First-principles data

Task: estimate the DFT-r2SCAN result for Ag<sub>2</sub>Al<sub>2</sub>O<sub>3</sub>S (No. 7).
Answer: ΔH<sub>f</sub> -1.81 eV atom⁻¹

Task: estimate the PET-OMat-S+D3(BJ) (machine-learned potential) result for Sc<sub>2</sub>CuAgSe<sub>4</sub> (scandium copper silver selenide) (No. 8).
Answer: compression modulus 58 GPa

Task: estimate the PBEsol+D3(BJ) result for Li$_{2}$RbSb (R$\bar{3}$m).
Answer: average electron effective mass 0.20 m_e

Task: estimate the BEEF-vdW result for AlAs<sub>2</sub>Ga<sub>2</sub>P (No. 119) ((001)-plane biaxial strain: +1.6%).
Answer: mean atomic volume 23.3 Å³ per atom

Q: What does DFT-HSE06 give for ordered CsAu<sub>3</sub>Se<sub>1.5</sub>S<sub>0.5</sub> (No. 8)?
A: The calculated band gap is 2.37 eV.

Task: estimate the SevenNet-0 (machine-learned potential) result for AuCd<sub>2</sub>InS<sub>4</sub> (gold cadmium indium sulfide) (No. 121) (remark: without LO-TO splitting).
Answer: highest optical phonon frequency at Γ 267 cm^-1

Task: estimate the r²SCAN+D3(BJ) result for LaAg4In (F-43m).
Answer: calculated band gap 0.28 eV

Task: estimate the RPA@r²SCAN result for CoB<sub>2</sub> (cobalt boride) (No. 59) (remark: doubtful: it includes the strain energy of another functional's geometry).
Answer: ΔH<sub>f</sub> 0.01 eV atom⁻¹

Task: estimate the DFT-PBEsol result for ordered Al<sub>0.75</sub>Ga<sub>0.25</sub>P<sub>0.5</sub>As<sub>0.5</sub> (No. 38) (-0.8% [100] uniaxial strain) (remark: without LO-TO splitting).
Answer: highest optical phonon frequency at Γ 418 cm^-1

Task: estimate the DFT-HSE06 result for the Hf-Nb-In compound HfNbIn (No. 107) (remark: doubtful: the cell is unstable against strain in DFT).
Answer: elastic stiffness coefficient c<sub>11</sub> 88.39 GPa, elastic stiffness coefficient c<sub>12</sub> 220.5 GPa, elastic stiffness coefficient c<sub>13</sub> 94.11 GPa, elastic stiffness coefficient c<sub>33</sub> 184.6 GPa and elastic stiffness coefficient c<sub>44</sub> 94.62 GPa

Task: estimate the DFT (LDA) result for Cu<sub>2</sub>GeO<sub>4</sub> (No. 70) ((110)-plane biaxial strain: +2%).
Answer: maximum local spin moment 0.000 μ_B
In the lab, unstrained Cu2GeO4 (I41/amd) shows an ordered moment of 0.89 μB (for Cu, 2 K, neutron powder diffraction).

Task: estimate the DFT-PBEsol result for LaAgMo<sub>2</sub>O<sub>8</sub> (lanthanum silver molybdenum oxide) (No. 82) ((001)-plane biaxial strain: +1.5%) (remark: without LO-TO splitting).
Answer: highest optical phonon frequency at Γ 875 cm^-1

Q: What does DFT-r2SCAN give for ordered Hf<sub>0.5</sub>Ti<sub>0.5</sub>PtW (No. 44) (remark: without LO-TO splitting)?
A: The highest optical phonon frequency at Γ is 256 cm^-1.

Q: What does DFT-r2SCAN give for the V-Ta-Nb-Ir compound VTaNbIr (No. 216) (constrained to the TiTaNbIr lattice) (remark: doubtful)?
A: The average Fermi velocity is 2.328 10⁵ m/s.

Q: What does DFT-HSE06 give for CN<sub>3</sub>Nb<sub>2</sub>V<sub>2</sub> (No. 38)?
A: The near-Fermi-level density of states (DOS, window half-width ≈ 0.2 eV) is 0.426 states/eV per atom.

Q: What does DFT-r2SCAN give for the Zr-V-Cu compound ZrVCu (No. 74) (constrained to the ZrVIr lattice) (remark: doubtful: the cells may be in different spin or electronic states, so their differences needn't come from the stated change)?
A: The near-Fermi-level density of states (DOS, window half-width ≈ 0.2 eV) is 0.837 states/eV per atom, the free-carrier plasma energy averaged over all directions is 3.520 eV and the directionally averaged resistivity–mean free path product is 13.14 10⁻¹⁶ Ω m².